Simulation summary

LaAu (Cmcm), at 1 GPa
functional: PBEsol
a-axis lattice constant: 3.917 Å
unit-cell edge length b: 11.31 Å
lattice constant c: 4.735 Å
crystal density: 10.63 g/cm^3
average nearest-neighbor distance: 3.093 Å
minimum distance from Au to its nearest neighbors: 3.059 Å
experiment: LaAu (Cmcm): a = 3.95, b = 11.2, c = 4.78 Å (on the paper's own axes)

TiWRu2 (P4/mmm)
functional: PBEsol
a-axis lattice constant: 2.949 Å
lattice constant c: 6.583 Å
crystal density: 12.58 g/cm^3
average nearest-neighbor distance: 2.623 Å

Sn₂Ti₂S₅Te₃ (Pm, No. 6), under biaxial strain of +1.2% in the (001) plane
functional: PBE+D3(BJ)
a-axis lattice constant: 6.568 Å
unit-cell edge length b: 3.666 Å
lattice constant c: 12.00 Å
crystal density: 5.036 g/cm^3
average nearest-neighbor distance: 2.564 Å
minimum distance from Ti to its nearest neighbors: 2.369 Å

VCrSe₂Te₂ (P6̄m2, No. 187)
functional: rev-vdW-DF2
a-axis lattice constant: 3.362 Å
lattice constant c: 13.30 Å
crystal density: 6.584 g/cm^3
average nearest-neighbor distance: 2.570 Å
minimum distance from Se to its nearest neighbors: 2.469 Å
longest center-to-vertex distance in the Se coordination polyhedron: 2.469 Å

NiBaOSe (Cmcm, No. 63), +1% uniaxial strain parallel to [100]
functional: PBE
a-axis lattice constant: 4.146 Å
unit-cell edge length b: 12.74 Å
lattice constant c: 6.239 Å
crystal density: 5.865 g/cm^3
average nearest-neighbor distance: 2.288 Å
minimum distance from Se to its nearest neighbors: 2.361 Å

ReTaS₂Te₂ (P3m1, No. 156), under biaxial strain of -1.5% in the (0001) plane
functional: PBE+D3(BJ)
a-axis lattice constant: 3.343 Å
lattice constant c: 12.60 Å
crystal density: 9.348 g/cm^3
average nearest-neighbor distance: 2.528 Å
minimum distance from Ta to its nearest neighbors: 2.452 Å
longest center-to-vertex distance in the Ta coordination polyhedron: 2.767 Å

Bi₂S₂Te (I4/mmm, No. 139), under 2 GPa
functional: PBEsol
a-axis lattice constant: 4.509 Å
lattice constant c: 12.71 Å
crystal density: 7.834 g/cm^3
average nearest-neighbor distance: 2.883 Å
mean distance between the bismuth site and the 4 closest atoms: 2.701 Å

TiHfN₂O (Cm, No. 8)
functional: PBEsol
a-axis lattice constant: 13.21 Å
unit-cell edge length b: 3.145 Å
lattice constant c: 7.846 Å
crystal density: 8.397 g/cm^3
average nearest-neighbor distance: 2.024 Å
conventional-cell β: 100.1 deg

FeHoB₄ (Pbam, No. 55)
functional: PBE
a-axis lattice constant: 5.875 Å
unit-cell edge length b: 11.36 Å
lattice constant c: 3.363 Å

PdPt₃Mo₂ (Pmm2, No. 25), under biaxial strain of +2% in the (001) plane
functional: PBEsol
a-axis lattice constant: 2.795 Å
unit-cell edge length b: 4.003 Å
lattice constant c: 8.133 Å
crystal density: 16.13 g/cm^3
average nearest-neighbor distance: 2.691 Å
minimum distance from Pt to its nearest neighbors: 2.669 Å

cobalt monoselenide (P6₃/mmc, No. 194)
functional: PBEsol
a-axis lattice constant: 3.549 Å
lattice constant c: 5.103 Å
crystal density: 8.227 g/cm^3
average nearest-neighbor distance: 2.414 Å
minimum distance from Co to its nearest neighbors: 2.414 Å
longest center-to-vertex distance in the Co coordination polyhedron: 2.551 Å
experiment: a = 3.59, c = 5.27 Å (NiAs type), density = 7.65 g/cm³ (hexagonal, 298 K)

CuIrMn₂ (Pmmm, No. 47), +2.4% uniaxial strain parallel to [100]
functional: PBE
a-axis lattice constant: 2.790 Å
unit-cell edge length b: 3.618 Å
lattice constant c: 5.266 Å
crystal density: 11.42 g/cm^3
average nearest-neighbor distance: 2.604 Å
minimum distance from Mn to its nearest neighbors: 2.580 Å